DFT results

Calculations on ZrSnSe2Te2 [C2/m, #12] with rVV10 yield a calculated VBM–CBM gap of 0.0 eV.
Calculations on chalcopyrite MgGeAs2 (P = 1.5 GPa) with DFT-PBEsol yield a calculated VBM–CBM gap of 0.8 eV.
With MS1, we obtain for TiMo2Ir [F-43m] a calculated VBM–CBM gap of 0.0 eV.
Calculations on MgHg4Se4Te [I-4m2, #119] ((001) in-plane biaxial strain of +1.2%) with DFT-r2SCAN yield a calculated VBM–CBM gap of 0.0 eV.
Calculations on Si3C [P31m, #157] with DFT-r2SCAN yield a calculated VBM–CBM gap of 1.0 eV.
Calculations on Be2Zn3S4Te [R3m, #160] with DFT-HSE06 yield a calculated VBM–CBM gap of 2.4 eV.
Calculations on GaNbO4 [C2/m, #12] ((001) in-plane biaxial strain of +0.75%) with DD-PBE0 yield a calculated VBM–CBM gap of 5.7 eV.
Calculations on InGaPAs [P3m1, #156] with WC yield a calculated VBM–CBM gap of 0.2 eV.
Calculations on YAu2Sn [I4/mmm, #139] with DFT-HSE06 yield a calculated VBM–CBM gap of 0.0 eV.
With DSH, we obtain for ScNbO4 [C2/m, #12] a calculated VBM–CBM gap of 6.2 eV. Experimentally, ScNbO4 (monoclinic wolframite-type, P2/c) has a band gap of 4.8 eV (powder, UV-vis diffuse reflectance).
Calculations on Y6Ge2TeSe3 [C2, #5] with DFT-HSE06 yield a calculated VBM–CBM gap of 0.0 eV.
With rev-vdW-DF2, we obtain for Ru3As7P5 [P1] (+3% uniaxial strain along [010]) a calculated VBM–CBM gap of 0.6 eV.